Fe3Co2Mn (Cmmm) / MACE-MPA-0 (machine-learned potential) / Hill shear modulus 85.59 GPa / Young's modulus (Voigt–Reuss–Hill average) 218.6 GPa / Poisson's ratio ν_H in the Hill approximation 0.277 / longitudinal sound velocity v_l (polycrystalline) 5.824 km/s / transverse wave speed c_T in a polycrystalline solid 3.233 km/s / Debye temperature Θ_D from the average sound velocity 474.9 K
Ti3Ta3Al2C4 (P3m1) / MACE-MPA-0 (machine-learned potential) / Hill shear modulus 127.1 GPa / Young's modulus (Voigt–Reuss–Hill average) 312.7 GPa / elastic constant C11 386.1 GPa / elastic constant C12 113.5 GPa / elastic constant C13 109.8 GPa / elastic constant C33 310.0 GPa
In2CS (R3m) / PET-MAD-S 1.6 (machine-learned potential) / Hill shear modulus 31.62 GPa / Young's modulus (Voigt–Reuss–Hill average) 82.88 GPa / elastic constant C11 142.2 GPa / elastic constant C12 51.74 GPa / elastic constant C13 36.09 GPa / elastic constant C33 127.2 GPa
RbKDy2S4 (C2/m) / PET-OMat-S (machine-learned potential) / Hill shear modulus 27.14 GPa / Young's modulus (Voigt–Reuss–Hill average) 67.27 GPa
SrMnSi2 (I4/mmm) / MACE-MPA-0 (machine-learned potential) / Hill shear modulus 30.05 GPa / Young's modulus (Voigt–Reuss–Hill average) 77.92 GPa / elastic constant C11 93.17 GPa / elastic constant C12 43.00 GPa / elastic constant C13 49.38 GPa / elastic constant C33 106.8 GPa
cubic niobium(IV) carbide / PBE (remark: doubtful) / Hill shear modulus 209.5 GPa / elastic constant C11 665.3 GPa / Poisson's ratio ν_H in the Hill approximation 0.218 / longitudinal sound velocity v_l (polycrystalline) 8.668 km/s / transverse wave speed c_T in a polycrystalline solid 5.205 km/s / Debye temperature Θ_D from the average sound velocity 764.7 K; vs experiment: shear modulus = 198 GPa (room-temperature experiment of Brown et al. 1966), C11 = 620 GPa (rock salt, single crystal), Poisson's ratio = 0.21 (fcc), Debye temperature = 637 K (NaCl type, 298 K, diffraction, X-ray Debye-Waller factors)
YScIn2N4 (Pmm2) / PET-OMat-S (machine-learned potential) / Hill shear modulus 86.56 GPa / Young's modulus (Voigt–Reuss–Hill average) 219.5 GPa / Poisson's ratio ν_H in the Hill approximation 0.268 / longitudinal sound velocity v_l (polycrystalline) 6.408 km/s / transverse wave speed c_T in a polycrystalline solid 3.608 km/s / Debye temperature Θ_D from the average sound velocity 507.0 K
CdI2-type hafnium(IV) selenide / optB88-vdW / Hill shear modulus 23.97 GPa / Young's modulus (Voigt–Reuss–Hill average) 59.09 GPa / elastic constant C11 126.3 GPa / elastic constant C12 26.47 GPa / elastic constant C13 10.62 GPa
Al7P3As2Sb2 (R3m) / SevenNet-0 (machine-learned potential) / Hill shear modulus 25.47 GPa / Young's modulus (Voigt–Reuss–Hill average) 67.74 GPa / elastic constant C11 109.0 GPa / elastic constant C12 48.59 GPa / elastic constant C13 42.45 GPa / elastic constant C33 111.9 GPa
InNa3O2 (Pmmm) / SevenNet-l3i5 (machine-learned potential) / Hill shear modulus 20.06 GPa / Young's modulus (Voigt–Reuss–Hill average) 49.52 GPa / highest zone-center phonon frequency of the computed cell 379.2 1/cm / Poisson's ratio ν_H in the Hill approximation 0.234 / longitudinal sound velocity v_l (polycrystalline) 4.126 km/s / transverse wave speed c_T in a polycrystalline solid 2.432 km/s
InGa4P3Sb2 (Cm) / SevenNet-0 (machine-learned potential) / Hill shear modulus 20.14 GPa / Young's modulus (Voigt–Reuss–Hill average) 53.47 GPa
rock-salt AgCl (Fm-3m) / SevenNet-0 (machine-learned potential) / Hill shear modulus 2.28 GPa / Young's modulus (Voigt–Reuss–Hill average) 6.72 GPa / elastic constant C11 41.78 GPa / elastic constant C12 38.46 GPa / elastic constant C44 2.83 GPa / Poisson's ratio ν_H in the Hill approximation 0.472; vs experiment: shear modulus = 8.1 GPa (rocksalt), Young's modulus = 20 GPa, C11 = 59.2 GPa (rock-salt, single crystal, 300 K), C12 = 36 GPa (single crystal, 298 K), C44 = 6.25 GPa (single crystal, 293 K, ultrasonic), Poisson's ratio = 0.41 (cerargyrite)
SiO2 (P6222) / PBE / Hill shear modulus 29.62 GPa / Young's modulus (Voigt–Reuss–Hill average) 82.79 GPa / ΔE (vs. P3221 phase) 2.22 meV atom⁻¹ / Poisson's ratio ν_H in the Hill approximation 0.398 / longitudinal sound velocity v_l (polycrystalline) 8.577 km/s; vs experiment: shear modulus = 41.5 GPa (high quartz, high-temperature phase), Young's modulus = 99.1 GPa (high quartz, high-temperature phase), Poisson's ratio = 0.194 (high quartz, high-temperature phase), longitudinal speed of sound = 6.964 km/s (β-quartz, single crystal, 1000 K, Hill average from single-crystal constants, resonance)
Ba2YTaS6 (Fm-3m), at 4 GPa / MACE-MPA-0 (machine-learned potential) / Hill shear modulus 31.49 GPa / Young's modulus (Voigt–Reuss–Hill average) 82.73 GPa / elastic constant C11 151.1 GPa / elastic constant C12 35.39 GPa / elastic constant C44 20.44 GPa
InAlP2 (P3m1) / PBEsol / Hill shear modulus 36.97 GPa / Young's modulus (Voigt–Reuss–Hill average) 95.36 GPa / elastic constant C11 128.4 GPa / elastic constant C12 54.02 GPa / elastic constant C13 40.72 GPa
Fe5Pt3Ni2 (P4/mmm) / PET-OMat-S (machine-learned potential) / Hill shear modulus 96.76 GPa / Young's modulus (Voigt–Reuss–Hill average) 246.9 GPa / elastic constant C11 352.7 GPa / elastic constant C12 45.55 GPa / elastic constant C13 144.0 GPa / elastic constant C33 279.3 GPa
HfWO5 (C2/m), Cm order with 86% unlike pairs / PET-OMat-S (machine-learned potential) / Hill shear modulus 70.08 GPa / Young's modulus (Voigt–Reuss–Hill average) 187.2 GPa / highest zone-center phonon frequency of the computed cell 941.9 1/cm / relative energy vs. Pm ordering -73.70 meV atom⁻¹
TaW7 (Cmmm) / EAM (force field) / Hill shear modulus 142.6 GPa / Young's modulus (Voigt–Reuss–Hill average) 367.9 GPa / Poisson's ratio ν_H in the Hill approximation 0.290 / longitudinal sound velocity v_l (polycrystalline) 5.046 km/s / transverse wave speed c_T in a polycrystalline solid 2.742 km/s / Debye temperature Θ_D from the average sound velocity 360.9 K
Ta2GeSi3 (C2) / SevenNet-0 (machine-learned potential) / Hill shear modulus 61.54 GPa / Young's modulus (Voigt–Reuss–Hill average) 163.7 GPa
Bi2TeSe (P3m1) / PET-OMAD-S+D3(BJ) (machine-learned potential) / Hill shear modulus 18.71 GPa / Young's modulus (Voigt–Reuss–Hill average) 49.71 GPa / elastic constant C11 72.44 GPa / elastic constant C12 29.82 GPa / elastic constant C13 42.37 GPa / elastic constant C33 60.68 GPa
K4CdAs2 (R-3m), in the unit cell of K4ZnAs2 / PBEsol / Hill shear modulus 7.45 GPa / Young's modulus (Voigt–Reuss–Hill average) 19.84 GPa / elastic constant C11 33.30 GPa / elastic constant C12 12.06 GPa / elastic constant C13 11.29 GPa
GeBiSbTe4 (R3m) / MACE-MPA-0 (machine-learned potential) / Hill shear modulus 8.48 GPa / Young's modulus (Voigt–Reuss–Hill average) 23.73 GPa / elastic constant C11 54.76 GPa / elastic constant C12 28.00 GPa / elastic constant C13 33.00 GPa / elastic constant C33 53.04 GPa
Cu2TiWO6 (R3) / PET-OMAD-S (machine-learned potential) (remark: doubtful) / Hill shear modulus 63.50 GPa / Young's modulus (Voigt–Reuss–Hill average) 173.8 GPa / elastic constant C11 346.0 GPa / elastic constant C12 195.5 GPa / elastic constant C13 161.9 GPa / elastic constant C33 272.6 GPa
Mg3Hg4S2Se5 (R3m) / PET-OMAD-S (machine-learned potential) / Hill shear modulus 13.20 GPa / Young's modulus (Voigt–Reuss–Hill average) 36.40 GPa / elastic constant C11 72.31 GPa / elastic constant C12 41.03 GPa / elastic constant C13 36.51 GPa / elastic constant C33 78.81 GPa